First-principles data

formula  space group  case  theory  average volume per atom [Å³ per atom]  experimental value
Bi2 O2 Se1  I4/mmm, no. 139  -  DFT-PBEsol  18.2  volume = 18.49 Å³/atom (diffraction)
Mg1 Se1  R3m, no. 160  -  PET-OMat-S (machine-learned potential)  27.0  -
C1 Ge1 Si2  R3m, no. 160  (0001) plane strained biaxially by +3%  DFT-PBEsol  16.8  -
C15 CaPd₂  -  -  SevenNet-l3i5 (machine-learned potential)  19.4  -
W3Mn  Pm-3n  -  MACE-MPA-0 (machine-learned potential)  14.8  -
Al2 N1 P1  P3m1, no. 156  under 10 GPa pressure  PET-OMat-S (machine-learned potential)  14.1  -
B7 N8 Sc1  Pmm2, no. 25  -  DFT (LDA)  9.3  -
Al1 Cs4 P4 V1  I222, no. 23  -  SevenNet-0 (machine-learned potential)  34.8  -
NaMgBi  P4/nmm  -  AM05  29.0  -
Fe1 Mn1 Pd6  P4/mmm, no. 123  (001) plane strained biaxially by +1.5%  DFT-PBEsol  14.3  -
beta-H₂CdO₂  -  (0001) plane strained biaxially by +1%  PBE+D3(BJ)  10.1  unstrained H2CdO2 (Cm): volume = 9.85 Å³/atom (diffraction)
C12 Hg1 Li1  P6/mmm, no. 191  -  SevenNet-0 (machine-learned potential)  14.4  -
K2PtI6  Fm-3m  -  PET-MAD-S 1.6 (machine-learned potential)  39.4  K2PtI6 (P4/mnc): volume = 37.90 Å³/atom (diffraction)
face-centered cubic Mo  -  -  spline MEAM (force field)  15.2  Mo (Im-3m): volume = 15.57 Å³/atom (diffraction)
ZrNb2CN2  P-3m1  -  DFT-PBE  11.4  -
Co2 Mo1  Fd3̄m, no. 227  (001) plane strained biaxially by -1.2%  PET-OMat-S (machine-learned potential)  11.8  -
Ba2 S6 Sb1 Sc1  Fm3̄m, no. 225  -  DFT (LDA)  23.7  -
Ag7 Au2 Sn3  Amm2, no. 38  -  DFT-PBEsol  18.8  -
MoO₃-II  -  under uniaxial strain of +1.6% in the [010] direction  r2SCAN+rVV10  12.4  unstrained MoO3 (Pnma): volume = 12.68 Å³/atom (diffraction)
Ge5 Si1  Imm2, no. 44  -  PET-OMAD-S (machine-learned potential)  22.2  -
Ir5Rh  Pmm2  -  DFT-r2SCAN  14.2  -
cinnabar-type HgSe  -  (101̄0) plane strained biaxially by +3%  r2SCAN+D3(BJ)  27.3  unstrained HgSe (F-43m): volume = 27.98 Å³/atom (diffraction)
Ga4 Na1  I4/mmm, no. 139  (001) plane strained biaxially by -1.2%  MACE-MPA-0 (machine-learned potential)  20.6  unstrained Ga4 Na1 (I4/mmm): volume = 20.17 Å³/atom (diffraction)
Co9 Ni2 Pt1  P4/mmm, no. 123  (001) plane strained biaxially by +3%  EAM (force field)  11.5  -
ordered GaAs₀.₈Sb₀.₂  R3m, no. 160  -  DFT-r2SCAN  24.0  -
Mn1 Te1  R3̄m, no. 166  -  DFT-PBE  24.1  Mn1 Te1 (P63/mmc): volume = 26.62 Å³/atom (diffraction)
ordered Sn₀.₂₅Si₀.₇₅C  P4̄3m, no. 215  -  DFT-PBE  11.8  -
Si2GeO6  C222  -2% biaxial strain in the (010) plane  DFT-PBEsol  14.3  -
Ca3 Ge5 Si1  R3, no. 146  (0001) plane strained biaxially by -2.4%  PBE+D3(BJ)  22.1  -
Mn1 S2  Fd3̄m, no. 227  moments aligned ferromagnetically  DFT-PBEsol  17.0  Mn1 S2 (Pa-3): volume = 18.76 Å³/atom (diffraction)
ordered Ta₀.₂₅Nb₀.₇₅P  Pmm2, no. 25  -  DFT-r2SCAN  15.9  -
Co2 Fe1 S4  Fd3̄m, no. 227  -  RPBE  14.7  -